{"formula": "orthorhombic PtCuAl6", "sg": "No. 47", "xc": "r2SCAN", "lattice parameter c [angstrom]": 7.671}
{"formula": "tetragonal Cs2SnCl2At2", "sg": "No. 139", "case": "F at the Cl position, 1-in-10 replacement", "xc": "HSE06", "lattice parameter c [angstrom]": 19.73, "mean distance between the dopant and its 2 nearest neighbours [angstrom]": 2.309, "lattice volume change on a per-atom basis [%]": -1.709}
{"formula": "tetragonal PbTiO3", "sg": "No. 99", "xc": "r2SCAN", "remark": "doubtful", "lattice parameter c [angstrom]": 4.487, "experiment": "a = 3.905, c = 4.152 Å (tetragonal, 298 K)"}
{"formula": "monoclinic V5S8", "sg": "No. 12", "case": "P at the vanadium position (site 1 of 3), P doping level: 20%", "xc": "r2SCAN", "lattice parameter c [angstrom]": 8.063, "mean distance between the dopant and its 6 nearest neighbours [angstrom]": 2.482}
{"formula": "reidite (ZrSiO4)", "sg": "I41/a", "case": "Ir substituting for Si, 25% Ir", "xc": "r2SCAN", "lattice parameter c [angstrom]": 10.48, "mean distance between the dopant and its 4 nearest neighbours [angstrom]": 1.948, "lattice volume change on a per-atom basis [%]": 3.596}
{"formula": "orthorhombic Ag4Ga3", "sg": "No. 42", "xc": "r2SCAN", "lattice parameter c [angstrom]": 29.42, "ρ_calc [g/cm^3]": 8.809, "average distance from each atom to its closest neighbor [angstrom]": 2.857, "average distance from Ag to its 12 nearest neighbors [angstrom]": 2.902}
{"formula": "SnPt3Se8", "sg": "P-3m1", "case": "As substituting for Se (site 1 of 4), 1 in 32", "xc": "r²SCAN+D3(BJ)", "remark": "doubtful: two programs disagree under rVV10", "lattice parameter c [angstrom]": 21.68}
{"formula": "hexagonal Mn3Ge", "case": "Sc at the Mn position, 1-in-18 replacement", "xc": "r2SCAN", "lattice parameter c [angstrom]": 4.295, "mean distance between the dopant and its 12 nearest neighbours [angstrom]": 2.741, "lattice volume change on a per-atom basis [%]": -3.934}
{"formula": "orthorhombic YPd5Al2", "sg": "No. 69", "xc": "r2SCAN", "lattice parameter c [angstrom]": 14.89}
{"formula": "monoclinic BiTeS", "sg": "No. 12", "xc": "PBEsol", "remark": "doubtful: the k-mesh, or the interpolation on it, may be too coarse", "lattice parameter c [angstrom]": 5.630, "average distance from each atom to its closest neighbor [angstrom]": 2.755}
{"formula": "2H-NbSe2", "sg": "No. 194", "xc": "r²SCAN+D3(BJ)", "remark": "doubtful: a label or description may not fit the structure that was computed", "lattice parameter c [angstrom]": 12.91, "experiment": "a = 3.446, c = 12.554 Å (powder X-ray diffraction)"}
{"formula": "rhombohedral B13C2", "case": "N at the B position (next to 6 B), N doping level: 7.69%", "xc": "r2SCAN", "remark": "doubtful", "lattice parameter c [angstrom]": 11.93, "lattice volume change on a per-atom basis [%]": -3.945}
{"formula": "monoclinic BaTeS", "sg": "No. 11", "xc": "r²SCAN+D3(BJ)", "remark": "doubtful: the cells may differ in a second way, such as a distortion that only some of them made, so their differences needn't come from the stated change", "lattice parameter c [angstrom]": 10.48}
{"formula": "tetragonal Np2Se5", "sg": "No. 137", "case": "Sb at the Se position (4-fold site), Sb doping level: 10%", "xc": "PBEsol", "remark": "doubtful", "lattice parameter c [angstrom]": 10.22}
{"formula": "trigonal Pt2Si", "sg": "No. 157", "case": "Ta at the Pt position (11-fold site), 1-in-18 replacement", "xc": "PBEsol", "lattice parameter c [angstrom]": 3.636, "mean distance between the dopant and its 11 nearest neighbours [angstrom]": 2.857, "lattice volume change on a per-atom basis [%]": 1.088}
{"formula": "orthorhombic MnAlF5", "sg": "No. 63", "case": "Ge at the Al position, 1-in-6 replacement", "xc": "r2SCAN", "remark": "doubtful: two programs disagree under PBEsol", "lattice parameter c [angstrom]": 9.576}